DFT results

When In$_{3}$AgAuPdY$_{3}$ [P3, no. 143] is calculated with r2SCAN+D3(BJ)-ATM+SOC, the density of states within about 0.4 eV of the Fermi level is 0.422 states/eV per atom.
We ran HSE on ordered Ta$_{0.25}$Nb$_{0.75}$S$_{2}$ [Immm, no. 71] and found that its density of states within about 0.4 eV of the Fermi level is 0.403 states/eV per atom.
When a $\mathrm{H_{O}}$ center (4-fold site) in lead dioxide [Pnma, no. 62] (1 in 16) is calculated with r²SCAN, the lattice constant a is 8.029 Å, the lattice constant b is 3.670 Å, the lattice constant c is 5.643 Å, the mean distance from the doped site to its 4 nearest neighbours is 2.407 Å and the change in volume per atom is 3.944 %.
When O substituting for Se in chalcopyrite AgAlSe2 [I-42d] (1 in 16) is calculated with TPSS (remark: doubtful: it includes the strain energy of another functional's geometry), the substitution energy is -2.32 eV.
We ran MACE-MPA-0 (machine-learned potential) on europium oxybromide [P4/nmm, no. 129] and found that its volume is 23.2 Å³ per atom. Experimentally, it has a volume of 20.57 Å³/atom (diffraction).
When Pb substituting for Ga (site 1 of 2) in In3GaAs4 [Cm] (1 in 6) is calculated with HSE, the calculated gap between filled and empty levels is 0.000 eV.
When a (100)-oriented surface of PdRhAs [P4/nmm, no. 129] (3.9 Å film) is calculated with GGA-PBEsol (remark: doubtful), the work function is 4.76 eV.
When Cd substituting for In (site 2 of 4) in In2AsSb [P1] (1 in 16) is calculated with SCAN+rVV10, the calculated gap between filled and empty levels is 0.000 eV.
When a $\mathrm{Hf_{Ca}}$ center in CuRh$_{3}$Ca$_{2}$Sb$_{4}$ [C222, no. 21] (1 in 6) is calculated with optB88-vdW, the density of states within about 0.4 eV of the Fermi level is 0.534 states/eV per atom.
We ran HISS on a (001)-oriented surface of Cu$_{2}$BaSe$_{2}$ [Pnma, no. 62] (10.6 Å film) (remark: doubtful: it includes the strain energy of another functional's geometry) and found that its surface energy is 0.59 J/m².
We ran r²SCAN on a (10$\bar{1}$1)-oriented surface of Sn$_{10}$Au$_{4}$Ni [R$\bar{3}$m, no. 166] (7.9 Å film) and found that its surface energy is 0.48 J/m².
When a neutral La-on-Ag antisite in La5Ag2Zn [I4/mcm] (32-atom cell) is calculated with HSE03, the density of states within about 0.4 eV of the Fermi level is 0.951 states/eV per atom.
When a neutral $\mathrm{Vac_{Pb}}$ center (next to 2 S and 2 Se) in Cd$_{3}$PbS$_{3}$Se [Cm, no. 8] (32-atom cell, from the pure elements) is calculated with r²SCAN (remark: doubtful: it includes the strain energy of another functional's geometry), the formation energy is 1.65 eV.
When a neutral $\mathrm{Vac_{Ba}}$ center (next to 4 Ga and 8 Pt) in GaPt$_{3}$Ba$_{2}$ [Pmm2, no. 25] (24-atom cell) is calculated with LDA, the density of states within about 0.4 eV of the Fermi level is 0.509 states/eV per atom.
We ran r²SCAN on a (10$\bar{1}$0)-oriented surface of Zr$_{8}$Sc [P6/mmm, no. 191] (22.3 Å film) and found that its density of states within about 0.2 eV of the Fermi level is 0.942 states/eV per atom.
When a neutral C interstitial in VCrPd6 [P4/mmm] (32-atom cell, from the pure elements) is calculated with SevenNet-0 (machine-learned potential), the formation energy is 0.97 eV.
We ran LDA on the (110) surface of Sc2CoIn [P4/mmm] (8.9 Å film) and found that its work function is 3.57 eV.
We ran r2SCAN+rVV10 on a (110)-oriented surface of RhFeTi$_{4}$ [P4/mmm, no. 123] (6.4 Å film) and found that its work function is 4.23 eV.
We ran rVV10 on a sheet of Hf2ZrS4Se2 [Cm] (2 layers) and found that its electron affinity is 5.25 eV.
When ordered CuIn$_{2.5}$Ga$_{0.5}$P$_{2}$S$_{2}$ [I$\bar{4}$2m, no. 121] is calculated with r²SCAN, the mean electron effective mass is 0.08 electron masses.
We ran HSE on ordered Ba$_{0.5}$Sr$_{0.5}$Po [P4/mmm, no. 123] and found that its calculated band gap is 2.14 eV.
We ran PET-MAD-S 1.6+D3(BJ) (machine-learned potential) on a sheet of As2O3 [C2] (2 layers) and found that its cleavage energy is 0.22 J/m².
When the (10-11) surface of VMo6 [R-3m] (7.5 Å film) is calculated with LDA (remark: doubtful: it includes the strain energy of another functional's geometry), the surface energy is 3.74 J/m².
When ordered ZnGa$_{2}$Se$_{2.5}$S$_{1.5}$ [Pm, no. 6] is calculated with rev-vdW-DF2, the formation energy is -0.57 eV per atom.
When a neutral $\mathrm{Vac_{Sb}}$ center in Ti$_{4}$SiC$_{2}$Sb [P$\bar{6}$m2, no. 187] (32-atom cell) is calculated with r²SCAN, the mean outward shift of the defect site's first shell of neighbours is -0.006 Å and the largest shift of a host atom is 0.057 Å.
We ran r²SCAN on the (10-10) surface of Ti5Ta [P-62m] (8.7 Å film) (remark: doubtful: the cells may differ in a second way, such as a distortion that only some of them made, so their differences needn't come from the stated change) and found that its work function is 3.23 eV.
When a (100)-oriented surface of Ni$_{2}$CoMo [I4/mmm, no. 139] (3.5 Å film) is calculated with r²SCAN, the work function is 4.75 eV.
When a neutral Au-on-In antisite (13-fold site) in Ni6AuAg3In2 [P3m1] (36-atom cell) is calculated with BEEF-vdW, the density of states within about 0.4 eV of the Fermi level is 1.065 states/eV per atom.
We ran HSE on a $\mathrm{B_{C}}$ center in Mo$_{3}$Nb$_{3}$CN$_{5}$ [P3m1, no. 156] (1 in 4) and found that its density of states within about 0.4 eV of the Fermi level is 0.343 states/eV per atom.
When AgAuSc [P4/mmm, no. 123] is calculated with GGA-PBEsol (remark: without LO-TO splitting), the highest zone-center phonon frequency is 233 cm⁻¹.
We ran HSE on CuAu$_{3}$ [I4/mmm, no. 139] (remark: doubtful) and found that its density of states within about 0.2 eV of the Fermi level is 0.204 states/eV per atom.
When MnSc$_{6}$As$_{2}$ [P$\bar{6}$2m, no. 189] is calculated with r2SCAN+rVV10, the density of states within about 0.2 eV of the Fermi level is 0.657 states/eV per atom.